Computed values

Q: What does HSEsol give for Rb$_{2}$AgI$_{3}$ (space group Pnma)?
A: The computed direct band gap is 3.64 eV, the crystallographic density D$_{x}$ is 4.46 g/cm3 and the formation energy with respect to competing phases is -15 meV/atom.
Experiment gives it a density of 4.23 g/cm³ (K2AgI3 type, single crystal, measured density).

Task: estimate the HSE06 hybrid DFT result for Cu$_{2}$SnTe$_{3}$ (space group Cc).
Answer: computed direct band gap 0.44 eV and crystallographic density D$_{x}$ 5.99 g/cm3
Experimentally, Cu2SnTe3 (phase not stated) has a density of 6.31 g/cm³ (X-ray).

Task: estimate the r2SCAN+U result for MnRuCl$_{6}$ (space group R$\bar{3}$).
Answer: computed direct band gap 0.21 eV

Task: estimate the HSE06 hybrid DFT result for alpha-lanthanum metaborate.
Answer: computed direct band gap 7.34 eV, crystallographic density D$_{x}$ 4.20 g/cm3 and formation energy with respect to competing phases 1 meV/atom
As measured, it has a density of 4.18 g/cm³ (monoclinic, single crystal).

Q: What does HSE06 hybrid DFT give for rubidium orthovanadate (Rb$_{3}$VO$_{4}$) (space group P$\bar{4}$2$_{1}$c)?
A: The computed direct band gap is 5.62 eV.

Q: What does HSE06 hybrid DFT give for cesium metatitanate (Cs$_{2}$TiO$_{3}$) (space group Cmcm)?
A: The computed direct band gap is 5.18 eV, the crystallographic density D$_{x}$ is 4.24 g/cm3 and the formation energy with respect to competing phases is 7 meV/atom.

Q: What does r2SCAN+U+rVV10 give for PbMn$_{2}$O$_{4}$ (space group C222$_{1}$)?
A: The computed direct band gap is 1.36 eV.

Q: What does r2SCAN+U+rVV10 give for Tl$_{2}$FePdCl$_{6}$ (space group I4/mmm)?
A: The computed direct band gap is 0.72 eV.

Task: estimate the r2SCAN+U result for Mn$_{2}$Cr(PO$_{4}$)$_{2}$ (space group P2$_{1}$/c).
Answer: computed direct band gap 2.58 eV

Q: What does HSEsol give for CaLuCuS3 (space group Cmcm)?
A: The computed direct band gap is 2.41 eV, the crystallographic density D$_{x}$ is 5.33 g/cm3 and the formation energy with respect to competing phases is -12 meV/atom.

Task: estimate the HSE06 hybrid DFT result for CuGaGeTe$_{4}$ (space group I$\bar{4}$).
Answer: computed direct band gap 1.26 eV

Q: What does HSE06 hybrid DFT give for scandium trifluoride (ScF$_{3}$) (space group Fd$\bar{3}$m)?
A: The computed direct band gap is 9.48 eV.

Task: estimate the HSE06 hybrid DFT result for K$_{2}$AuBi (space group Cmcm).
Answer: computed direct band gap 1.55 eV, crystallographic density D$_{x}$ 5.54 g/cm3 and formation energy with respect to competing phases -40 meV/atom

Q: What does r2SCAN+rVV10 give for RbAuSe (space group Cmme)?
A: The computed direct band gap is 1.69 eV.

Q: What does r2SCAN+U give for LiCr$_{2}$O$_{4}$ (space group Imma)?
A: The computed direct band gap is 1.73 eV.

Q: What does r2SCAN+U give for MnReO$_{4}$ (space group P$\bar{1}$)?
A: The computed direct band gap is 0.55 eV.

Task: estimate the DFT (PBE) result for beryllium chromate (BeCrO$_{4}$) (space group I$\bar{4}$) (no spin).
Answer: computed direct band gap 2.50 eV

Q: What does r2SCAN meta-GGA give for Sr2Ca2Mg7N8 (space group P3m1)?
A: The computed direct band gap is 1.36 eV.

Task: estimate the DFT (PBE) result for RbTaB$_{2}$O$_{6}$ (space group Pmn2$_{1}$).
Answer: computed direct band gap 3.78 eV

Q: What does r2SCAN meta-GGA give for AgTiF$_{6}$ (space group P$\bar{1}$)?
A: The computed direct band gap is 1.07 eV.

Q: What does HSE06 hybrid DFT give for spinel mercury chromium selenide?
A: The computed direct band gap is 0.66 eV and the crystallographic density D$_{x}$ is 6.51 g/cm3.
When it is measured, the optical gap is 0.44 eV (spinel, 78 K, optical measurements).

Task: estimate the r2SCAN+U result for Y$_{3}$Fe$_{2}$Al$_{3}$O$_{12}$ garnet.
Answer: computed direct band gap 3.14 eV

Q: What does HSEsol give for CaCdS$_{2}$ (space group P3m1)?
A: The computed direct band gap is 2.59 eV, the crystallographic density D$_{x}$ is 3.75 g/cm3 and the formation energy with respect to competing phases is 115 meV/atom.

Task: estimate the r2SCAN meta-GGA result for ordered Cs$_{0.5}$K$_{0.5}$HgF$_{3}$ (space group P4/mmm).
Answer: computed direct band gap 2.98 eV

Q: What does HSE06 hybrid DFT give for La4Sn2ICl3 (space group P3m1)?
A: The computed direct band gap is 0.69 eV.

Q: What does HSE06 hybrid DFT give for MgGa$_{2}$Te$_{4}$ (space group P2$_{1}$)?
A: The computed direct band gap is 2.11 eV.

Q: What does HSE06 hybrid DFT give for CoTeBr (space group P3m1)?
A: The computed direct band gap is 2.37 eV.

Q: What does DFT (PBE) give for zinc-blende SrO (space group F-43m)?
A: The computed direct band gap is 3.29 eV.
Experimentally, SrO (Fm-3m) has a smallest direct gap of 5.79 eV (at X, at an unstated temperature, by optical measurements, on a single crystal).

Q: What does HSE06 hybrid DFT give for Ge$_{2}$Te$_{3}$ (space group Fdd2)?
A: The computed direct band gap is 1.75 eV.

Q: What does HSE06 hybrid DFT give for sodium selenate (Na$_{2}$SeO$_{4}$) (space group Fd$\bar{3}$m)?
A: The computed direct band gap is 5.32 eV.

Task: estimate the HSE06 hybrid DFT result for KPbBrF$_{2}$ (space group I4mm).
Answer: computed direct band gap 4.81 eV

Q: What does HSE06 hybrid DFT give for KAgZnTe2 (space group I-4m2)?
A: The computed direct band gap is 1.70 eV.